Q: What does PET-OMAD-S+D3(BJ) (machine-learned potential) give for MgLu₂HfO₆ in R-3, rhombohedral?
A: The elastic tensor component C44 is 77.86 GPa, the νH is 0.254, the longitudinal wave velocity of the polycrystalline aggregate is 5.573 km s⁻¹, the transverse sound velocity vt of the polycrystalline aggregate is 3.199 km s⁻¹ and the θD from elastic constants is 457.8 K.

Task: estimate the PET-MAD-S 1.6 (machine-learned potential) result for BaPbSe₂ in R-3m, rhombohedral.
Answer: elastic tensor component C44 35.95 GPa, νH 0.257, longitudinal wave velocity of the polycrystalline aggregate 3.492 km s⁻¹, transverse sound velocity vt of the polycrystalline aggregate 1.996 km s⁻¹ and θD from elastic constants 206.2 K

Experiment gives InAs (F-43m) a Poisson's ratio of 0.282 (isotropic average of measured elastic constants), a longitudinal speed of sound of 4.28 km/s and a transverse speed of sound of 2.35 km/s. Experiment gives InAs (sphalerite, F-43m) a Vickers hardness of 3.3 GPa and a Debye temperature of 249 K.
Q: What does DFT-PBEsol give for InAs (indium monoarsenide) in P4₂/mnm, tetragonal?
A: The elastic tensor component C44 is 18.76 GPa, the νH is 0.337, the theoretical Vickers hardness (Hv, empirical model) is 2.799 GPa, the longitudinal wave velocity of the polycrystalline aggregate is 3.781 km s⁻¹, the transverse sound velocity vt of the polycrystalline aggregate is 1.874 km s⁻¹ and the θD from elastic constants is 201.9 K.

Task: estimate the PET-OMAD-S+D3(BJ) (machine-learned potential) result for InGa₃Te₃S in P3m1, trigonal.
Answer: elastic tensor component C44 14.07 GPa and νH 0.261

Task: estimate the EAM (force field) result for NiAu₄Cu in P4/mmm, tetragonal.
Answer: elastic tensor component C44 59.97 GPa, νH 0.389, longitudinal wave velocity of the polycrystalline aggregate 3.455 km s⁻¹, transverse sound velocity vt of the polycrystalline aggregate 1.474 km s⁻¹ and θD from elastic constants 200.4 K

Task: estimate the PET-MAD-S 1.6+D3(BJ) (machine-learned potential) result for ZnAt₂ in P-3m1, trigonal.
Answer: elastic tensor component C44 8.04 GPa and νH 0.303

Task: estimate the PET-OMat-S (machine-learned potential) result for LuNiCuZn in R3m, rhombohedral.
Answer: elastic tensor component C44 28.28 GPa, νH 0.321, longitudinal wave velocity of the polycrystalline aggregate 3.711 km s⁻¹, transverse sound velocity vt of the polycrystalline aggregate 1.907 km s⁻¹ and θD from elastic constants 250.8 K

Task: estimate the PET-OMat-S (machine-learned potential) result for Al₅N₂P₃ in R3m, rhombohedral.
Answer: elastic tensor component C44 45.47 GPa, νH 0.281, theoretical Vickers hardness (Hv, empirical model) 7.797 GPa, longitudinal wave velocity of the polycrystalline aggregate 8.082 km s⁻¹, transverse sound velocity vt of the polycrystalline aggregate 4.464 km s⁻¹ and θD from elastic constants 582.9 K

Task: estimate the EAM (force field) result for PtPd₂Cu in P4/mmm, tetragonal.
Answer: elastic tensor component C44 88.21 GPa, νH 0.368, longitudinal wave velocity of the polycrystalline aggregate 4.595 km s⁻¹, transverse sound velocity vt of the polycrystalline aggregate 2.101 km s⁻¹ and θD from elastic constants 293.4 K

Q: What does DFT-PBEsol give for TaNb₂N₃ in R32, rhombohedral?
A: The elastic tensor component C44 is 241.6 GPa, the νH is 0.221, the longitudinal wave velocity of the polycrystalline aggregate is 7.900 km s⁻¹, the transverse sound velocity vt of the polycrystalline aggregate is 4.727 km s⁻¹ and the θD from elastic constants is 707.8 K.

Task: estimate the MACE-MPA-0 (machine-learned potential) result for Cs₂Sn₂O₃ in R-3m, rhombohedral.
Answer: elastic tensor component C44 7.08 GPa, νH 0.186, longitudinal wave velocity of the polycrystalline aggregate 2.822 km s⁻¹, transverse sound velocity vt of the polycrystalline aggregate 1.752 km s⁻¹ and θD from elastic constants 187.0 K

Task: estimate the PET-OMAD-S (machine-learned potential) result for In2GaAl2As5 in I-4m2.
Answer: elastic tensor component C44 39.01 GPa, νH 0.290, theoretical Vickers hardness (Hv, empirical model) 4.470 GPa, longitudinal wave velocity of the polycrystalline aggregate 4.537 km s⁻¹, transverse sound velocity vt of the polycrystalline aggregate 2.469 km s⁻¹ and θD from elastic constants 280.9 K

Q: What does MACE-MPA-0 (machine-learned potential) give for NaZn2GaO4 in I-42m?
A: The elastic tensor component C44 is 57.08 GPa, the largest normal-mode wavenumber at the simulation cell's Brillouin-zone center is 597.6 1/cm, the νH is 0.350, the longitudinal wave velocity of the polycrystalline aggregate is 5.631 km s⁻¹, the transverse sound velocity vt of the polycrystalline aggregate is 2.704 km s⁻¹ and the θD from elastic constants is 386.2 K.

Q: What does PET-OMAD-S (machine-learned potential) give for Ga₂Al₂BN₅ in R3m, rhombohedral?
A: The elastic tensor component C44 is 95.47 GPa, the νH is 0.319, the theoretical Vickers hardness (Hv, empirical model) is 12.83 GPa, the longitudinal wave velocity of the polycrystalline aggregate is 8.358 km s⁻¹, the transverse sound velocity vt of the polycrystalline aggregate is 4.307 km s⁻¹ and the θD from elastic constants is 667.8 K.

Task: estimate the GFN1-xTB (tight binding) result for AlGa₂PAs₂ in I-4m2, tetragonal.
Answer: elastic tensor component C44 40.09 GPa, νH 0.285, theoretical Vickers hardness (Hv, empirical model) 4.799 GPa, longitudinal wave velocity of the polycrystalline aggregate 4.997 km s⁻¹, transverse sound velocity vt of the polycrystalline aggregate 2.738 km s⁻¹ and θD from elastic constants 321.1 K

Task: estimate the hybrid DFT (HSE06) result for BeAg₂SnTe₄ in I-42m, tetragonal.
Answer: elastic tensor component C44 23.30 GPa, νH 0.321, longitudinal wave velocity of the polycrystalline aggregate 3.423 km s⁻¹, transverse sound velocity vt of the polycrystalline aggregate 1.758 km s⁻¹ and θD from elastic constants 188.1 K